We ran DFT-PBEsol on AuNiPdSb [P3m1, trigonal] (remark: doubtful) and found that its c-axis lattice parameter is 5.593 Å. Experiment gives AlF3 (R-3c) a = 4.925, c = 12.448 Å (VF3 type) and a density of 3.197 g/cm³ (293 K). We ran DFT-PBE on α-AlF3 [R-3c] and found that its c-axis lattice parameter is 12.64 Å, its mass per unit volume is 2.957 g/cm^3 and its ⟨d_NN⟩ is 1.826 Å. We ran DFT-PBE on TiCoNiSi6 [I4mm, tetragonal] (+4.5% axial strain in the [100] direction) and found that its c-axis lattice parameter is 18.77 Å, its mass per unit volume is 4.234 g/cm^3, its ⟨d_NN⟩ is 2.361 Å, its minimum first-shell coordination distance d_min of Co is 2.273 Å, its distance from Co to its farthest first-shell neighbor is 2.373 Å and its mean lateral strain ε_lat is -1.185 %. When CdPbSSe [R3m, rhombohedral] (+2% (10-10) biaxial strain) is calculated with DFT-PBEsol, the c-axis lattice parameter is 20.31 Å, the mass per unit volume is 7.345 g/cm^3, the ⟨d_NN⟩ is 2.793 Å, the minimum first-shell coordination distance d_min of S is 2.694 Å, the distance from S to its farthest first-shell neighbor is 2.998 Å and the strain along the (10-10) plane normal is -1.992 %. We ran PBE+D3(BJ) on MnCl2 [P42/nmc] (remark: not the ground state; doubtful) and found that its c-axis lattice parameter is 10.19 Å. When unstrained CdCl2 (C19, R-3m) is measured, a = 3.844, c = 17.489 Å. When unstrained CdCl2 (hexagonal, R-3m) is measured, the density is 4.047 g/cm³ (298 K). We ran PBE+D3(BJ) on cadmium chloride [R-3m, rhombohedral] (+1% axial strain in the [11-20] direction) and found that its c-axis lattice parameter is 17.41 Å, its mass per unit volume is 4.044 g/cm^3, its ⟨d_NN⟩ is 2.647 Å, its minimum first-shell coordination distance d_min of Cl is 2.647 Å, its distance from Cl to its farthest first-shell neighbor is 2.663 Å and its mean lateral strain ε_lat is -0.336 %. When MnFeCo [I4mm, tetragonal] (+1% axial strain in the [100] direction) is calculated with DFT-PBEsol (remark: doubtful), the c-axis lattice parameter is 8.501 Å. When InAl3O6 [R3, rhombohedral] (-0.75% (10-10) biaxial strain) is calculated with DFT-PBEsol, the c-axis lattice parameter is 13.24 Å, the mass per unit volume is 5.132 g/cm^3, the ⟨d_NN⟩ is 1.896 Å, the minimum first-shell coordination distance d_min of In is 2.055 Å, the distance from In to its farthest first-shell neighbor is 2.288 Å and the strain along the (10-10) plane normal is 0.522 %. We ran DFT-PBE on Mg2CdZn2O5 [R3m, rhombohedral] (+0.75% (10-10) biaxial strain) and found that its c-axis lattice parameter is 41.63 Å, its mass per unit volume is 4.660 g/cm^3, its ⟨d_NN⟩ is 2.014 Å, its minimum first-shell coordination distance d_min of Cd is 2.179 Å, its distance from Cd to its farthest first-shell neighbor is 2.245 Å and its strain along the (10-10) plane normal is -0.754 %. When Na4CdTl3 [P-4m2, tetragonal] (-3% (100) biaxial strain) is calculated with DFT-PBE, the c-axis lattice parameter is 7.440 Å, the mass per unit volume is 6.488 g/cm^3, the ⟨d_NN⟩ is 3.175 Å, the minimum first-shell coordination distance d_min of Cd is 3.145 Å, the distance from Cd to its farthest first-shell neighbor is 3.283 Å and the strain along the (100) plane normal is 1.664 %. In experiments on GaP (P63mc), a = 3.839, c = 6.34 Å (nanostructure, powder X-ray diffraction). In experiments on unstrained GaP (zincblende, F-43m), the density is 4138 kg/m³, or 4.138 g/cm³ (298 K). When wurtzite gallium phosphide [P63mc, hexagonal] (+1.6% (10-10) biaxial strain) is calculated with DFT-PBE, the c-axis lattice parameter is 6.496 Å, the mass per unit volume is 3.917 g/cm^3, the ⟨d_NN⟩ is 2.386 Å, the minimum first-shell coordination distance d_min of Ga is 2.386 Å, the distance from Ga to its farthest first-shell neighbor is 2.422 Å and the strain along the (10-10) plane normal is -0.774 %. When Mg5Zn2O7 [R-3m, rhombohedral] (-1.5% axial strain in the [11-20] direction) is calculated with DFT-PBEsol, the c-axis lattice parameter is 51.30 Å, the mass per unit volume is 4.609 g/cm^3, the ⟨d_NN⟩ is 2.092 Å, the minimum first-shell coordination distance d_min of Mg is 2.083 Å, the distance from Mg to its farthest first-shell neighbor is 2.124 Å and the mean lateral strain ε_lat is 0.350 %. As measured, unstrained C (phase not stated) has a density of 2.25 g/cm³ (black form). We ran rVV10 on carbon [R-3m, rhombohedral] (-0.5% axial strain in the [11-20] direction) and found that its c-axis lattice parameter is 20.62 Å, its mass per unit volume is 2.205 g/cm^3, its ⟨d_NN⟩ is 1.422 Å, its minimum first-shell coordination distance d_min of C is 1.422 Å, its distance from C to its farthest first-shell neighbor is 1.426 Å and its mean lateral strain ε_lat is 0.046 %. When LiMnF3 [R-3, rhombohedral] (-0.5% (11-20) biaxial strain) is calculated with DFT-r2SCAN, the c-axis lattice parameter is 13.81 Å, the mass per unit volume is 3.627 g/cm^3, the ⟨d_NN⟩ is 1.989 Å, the minimum first-shell coordination distance d_min of Li is 1.967 Å, the distance from Li to its farthest first-shell neighbor is 2.136 Å and the strain along the (11-20) plane normal is 0.518 %. In the lab, unstrained V2AlC (MAX phase, P63/mmc) shows a = 2.91, c = 13.19 Å. In the lab, unstrained V2AlC (P63/mmc) shows a density of 4.87 g/cm³ (theoretical density from lattice parameters). When 211 MAX phase vanadium aluminum carbide (-1.2% axial strain in the [11-20] direction) is calculated with DFT-r2SCAN, the c-axis lattice parameter is 13.16 Å, the mass per unit volume is 4.979 g/cm^3, the ⟨d_NN⟩ is 2.184 Å, the minimum first-shell coordination distance d_min of Al is 2.718 Å, the distance from Al to its farthest first-shell neighbor is 2.882 Å and the mean lateral strain ε_lat is 0.262 %. We ran DFT-PBEsol on Ga3AlAs3Sb [P3m1, trigonal] (-1.2% (10-10) biaxial strain) and found that its c-axis lattice parameter is 13.31 Å, its mass per unit volume is 5.056 g/cm^3, its ⟨d_NN⟩ is 2.465 Å, its minimum first-shell coordination distance d_min of Ga is 2.447 Å, its distance from Ga to its farthest first-shell neighbor is 2.620 Å and its strain along the (10-10) plane normal is 0.886 %.